We ran AM05 on 1T-vanadium(IV) selenide (P-3m1) (remark: it relaxed far from the starting structure) and found that its formation energy is -0.71 eV per atom.
When orthorhombic platinum monosilicide is calculated with HSE06+D3, the formation energy is -0.83 eV per atom. Measurements on it find a formation enthalpy of -120 kJ/mol (298.15 K).
When Zr5Ge3 (P6_3/mcm) is calculated with BEEF-vdW, the net magnetic moment is 0.00 μB per atom.
When KB6 (potassium hexaboride) (Pm-3m) is calculated with PBEsol, the volume is 10.6 Å³ per atom.
When Cu4O3 (I41/amd) is calculated with PBE0, the computed band gap is 3.25 eV. In experiments on Cu4O3 (I41/amd), the band gap is 1.5 eV (film, optical absorption).
We ran PBEsol on corundum-type Mg4Nb2O9 and found that its static dielectric constant is 13.8. Experiment gives it a static permittivity of 11 (ceramic, at microwave frequency).
We ran r²SCANh on delafossite CuGaO2 (R-3m) and found that its computed least direct gap is 3.35 eV. In the lab, CuGaO2 (Pna21) shows a band gap of 1.47 eV (powder, diffuse reflectance absorption edge).
We ran PBEsol on LiBaB9O15 (R-3c) and found that its lattice constant a is 10.989 Å and its lattice constant c is 17.182 Å. When it is measured, a = 10.982, c = 17.067 Å (diffraction).